cubic Mg2 Si1 (Fm-3m, #225) by r2SCAN → mean atomic volume 21.2 Å^3/atom; vs measured: volume 21.22 Å³/atom (diffraction)
trigonal ordered Al0.5Ga0.5N (P3m1, #156), 2 + 2 superlattice by r2SCAN → bulk modulus B_0 204 GPa
MgCdSe2 (I-42d) by M08-SO → calculated E_gap 3.85 eV
monoclinic ordered La2Se1.5S1.5 (Pm, #6), 1 + 1 superlattice by r2SCAN → heat of formation -2.37 eV per atom